{"compound": "orthorhombic SrGd2NiO5", "space_group": "Immm, no. 71", "method": "BEEF-vdW", "net spin moment [μ_B/atom]": 1.8}
{"compound": "trigonal Cr4Zn2CAs", "space_group": "P-3m1, no. 164", "method": "DFT-r2SCAN", "remark": "doubtful", "net spin moment [μ_B/atom]": 0.6}
{"compound": "monoclinic NiFe2Se4", "space_group": "C2/m, no. 12", "system": "-2.25% (001) biaxial strain", "method": "r2SCAN-L", "net spin moment [μ_B/atom]": 0.6}
{"compound": "FeTeCl7", "space_group": "P1", "system": "at 8 GPa", "method": "rev-vdW-DF2", "net spin moment [μ_B/atom]": 0.6}
{"compound": "tetragonal Sr2CrTaO6", "space_group": "P4/mcc, no. 124", "method": "r2SCANh", "remark": "not the ground state", "net spin moment [μ_B/atom]": 0.3}
{"compound": "rhombohedral Co3Ni2AgIn2", "space_group": "R3m, no. 160", "method": "BEEF-vdW", "net spin moment [μ_B/atom]": 0.6}
{"compound": "rhombohedral SmNaO2", "space_group": "R-3m, no. 166", "system": "at the lattice parameters of SmCuO2", "method": "DFT-r2SCAN", "net spin moment [μ_B/atom]": 1.2}
{"compound": "LaCoPtSi2", "space_group": "P4/nmm", "method": "BLYP", "net spin moment [μ_B/atom]": 0.1}
{"compound": "Fe5CoNi", "space_group": "R3m", "system": "+4.5% biaxial strain in the (10-10) plane", "method": "DFT-r2SCAN", "net spin moment [μ_B/atom]": 2.2}
{"compound": "monoclinic ZrVSi2O7", "space_group": "C2, no. 5", "system": "ferromagnetically ordered", "method": "RS-DDH", "net spin moment [μ_B/atom]": 0.3}
{"compound": "α-BFO", "system": "applied [1-100]–[11-20] shear of +3.6%", "method": "DFT-HSE06", "net spin moment [μ_B/atom]": 0.0, "experimental value": "BiFeO3 (perovskite): saturation moment per atom = 0.01 μB (in a saturating field, 5 K, weak ferromagnetism of canted antiferromagnet, epitaxial film, SQUID magnetometry)"}
{"compound": "orthorhombic Pd2FeCo", "space_group": "Imm2, no. 44", "system": "at the lattice parameters of Mn2FeCo", "method": "DFT-HSE06", "net spin moment [μ_B/atom]": 1.5}
{"compound": "tetragonal ErIrSi3", "space_group": "I4mm, no. 107", "method": "DFT-PBEsol", "net spin moment [μ_B/atom]": 0.5}
{"compound": "rhombohedral MnCo3", "space_group": "R-3m, no. 166", "method": "BEEF-vdW", "net spin moment [μ_B/atom]": 2.0, "experimental value": "Co0.75Mn0.25 (alloy, Fm-3m): saturation moment per atom = 0.5 μB (magnetisation)"}
{"compound": "hexagonal LaErNi4Ga2", "space_group": "P-6m2, no. 187", "method": "DFT-PBEsol", "net spin moment [μ_B/atom]": 0.3}
{"compound": "orthorhombic Fe4Co2PdNi3", "space_group": "Amm2, no. 38", "method": "BEEF-vdW", "net spin moment [μ_B/atom]": 1.6}
{"compound": "FeNi7B4", "space_group": "Cmm2", "method": "HSEsol", "net spin moment [μ_B/atom]": 0.3}
{"compound": "tetragonal TaPdNi2", "space_group": "P4/mmm, no. 123", "system": "at the lattice parameters of TaFeNi2", "method": "DFT-HSE06", "net spin moment [μ_B/atom]": 0.2}
{"compound": "tetragonal Fe2AgGa3", "space_group": "P4/mmm, no. 123", "system": "at the lattice parameters of Fe2AgAl3", "method": "PBEsol+SOC", "net spin moment [μ_B/atom]": 0.1}
{"compound": "tetragonal CsRb2MnO4", "space_group": "I-42m, no. 121", "system": "under 0.5 GPa", "method": "DFT-HSE06", "net spin moment [μ_B/atom]": 0.2}
{"compound": "orthorhombic Hf3TiFe2", "space_group": "Amm2, no. 38", "method": "DFT-PBEsol", "net spin moment [μ_B/atom]": 0.1}
{"compound": "tetragonal NpAsTe", "space_group": "P4/nmm, no. 129", "system": "[001] axis strained uniaxially by +1%", "method": "DFT-r2SCAN", "net spin moment [μ_B/atom]": 1.2}
{"compound": "orthorhombic Mn2Al3Ga3", "space_group": "Cmm2, no. 35", "method": "DFT (LDA)", "net spin moment [μ_B/atom]": 0.4}
{"compound": "CoB", "space_group": "P-6m2", "system": "on the lattice of RuB", "method": "DFT-r2SCAN", "net spin moment [μ_B/atom]": 0.5}